PbSi<sub>5</sub>C<sub>6</sub> (P3m1) was studied in GFN1-xTB (tight binding), where its average volume per atom equals 12 A^3/atom.
hexagonal WSi2 (P6222) was studied in DFT-PBE, where its average volume per atom equals 14 A^3/atom. As measured, WSi2 (I4/mmm) has a volume of 13.48 Å³/atom (diffraction).
the hafnium zirconium tungsten carbide Hf<sub>2</sub>ZrWC<sub>4</sub> (C2/m) (-1% biaxial strain in the (100) plane) was studied in SevenNet-l3i5 (machine-learned potential), where its average volume per atom equals 12 A^3/atom.
Within MACE-MPA-0 (machine-learned potential), intermetallic YOs<sub>3</sub>Pb<sub>2</sub> (P6/mmm) (at 3 GPa) is found to have an average volume per atom of 20 A^3/atom.
ordered HfGe<sub>0.5</sub>Si<sub>0.5</sub>O<sub>4</sub> (I-4) (-0.8% biaxial strain in the (001) plane) was studied in DFT-PBEsol, where its average volume per atom equals 10 A^3/atom.
Within PET-OMat-S (machine-learned potential), the cobalt nickel silicide CoNi<sub>3</sub>Si<sub>8</sub> (Pm-3m) is found to have an average volume per atom of 13 A^3/atom.
Within DFT-PBEsol, C16 Zr<sub>2</sub>Rh is found to have an average volume per atom of 19 A^3/atom.
Within PET-MAD-S 1.6 (machine-learned potential), Ge2SiC (Cm) is found to have an average volume per atom of 16 A^3/atom.
rock-salt ZrN (Fm-3m) was studied in optB88-vdW, where its average volume per atom equals 12 A^3/atom. Experiment gives ZrN (Fm-3m) a volume of 11.99 Å³/atom (diffraction).
Within SevenNet-l3i5 (machine-learned potential), Heusler AuCuZn2 (Fm-3m) (-1% uniaxial strain along [111]) is found to have an average volume per atom of 15 A^3/atom. In the lab, unstrained AuCuZn2 (Fm-3m) shows a volume of 14.38 Å³/atom (diffraction).
Within DFT (LDA), PtPdSi2 (P21/m) is found to have an average volume per atom of 15 A^3/atom.
ordered Hf<sub>0.5</sub>Ti<sub>0.5</sub>VO<sub>4</sub> (Cmm2) (+2% biaxial strain in the (010) plane) was studied in DFT-PBEsol, where its average volume per atom equals 11 A^3/atom.
intermetallic LaIr<sub>3</sub> (R-3m) was studied in LAK, where its average volume per atom equals 19 A^3/atom.
Within r²SCAN+D3(BJ), InB<sub>2</sub>N<sub>2</sub>Sb (P3m1) (at 1.5 GPa) is found to have an average volume per atom of 12 A^3/atom.
ordered BaHf<sub>0.5</sub>Zr<sub>0.5</sub>Se<sub>3</sub> (P-3m1) was studied in PET-MAD-S 1.6 (machine-learned potential), where its average volume per atom equals 29 A^3/atom.
Within DFT (LDA), Pb<sub>3</sub>SnSeTe<sub>3</sub> (P4/mmm) (+0.5% uniaxial strain along [110]) is found to have an average volume per atom of 31 A^3/atom.
Within PET-OMat-S (machine-learned potential), the copper tin fluoride CuSnF<sub>6</sub> (R-3) is found to have an average volume per atom of 14 A^3/atom. As measured, it has a volume of 13.12 Å³/atom (diffraction).
ordered HfSSe<sub>0.25</sub>Te<sub>0.75</sub> (R3m) was studied in PET-MAD-S 1.6 (machine-learned potential), where its average volume per atom equals 27 A^3/atom.
the hafnium zirconium titanium nitride HfZr<sub>3</sub>Ti<sub>2</sub>N<sub>6</sub> (Cm) (-0.5% biaxial strain in the (001) plane) was studied in DFT-PBEsol, where its average volume per atom equals 11 A^3/atom.
HfSiO<sub>4</sub> (P2<sub>1</sub>/c) was studied in DFT-PBEsol, where its average volume per atom equals 10 A^3/atom. Experimentally, HfSiO4 (I41/amd) has a volume of 10.73 Å³/atom (diffraction).
Within PBE+D3(BJ), ordered Cd<sub>0.5</sub>Zn<sub>0.5</sub>BrI (Pmm2) is found to have an average volume per atom of 34 A^3/atom.
Within r²SCAN+rVV10, BAs (P63/mmc) (+1.5% biaxial strain in the (0001) plane) is found to have an average volume per atom of 19 A^3/atom. Experiment gives unstrained BAs (F-43m) a volume of 13.63 Å³/atom (diffraction).
InGa3Te4 (P3m1) was studied in PBE+rVV10L, where its average volume per atom equals 32 A^3/atom.
Within SevenNet-0 (machine-learned potential), W2Mo5CrN8 (Pm) (-1% uniaxial strain along [010]) is found to have an average volume per atom of 10 A^3/atom.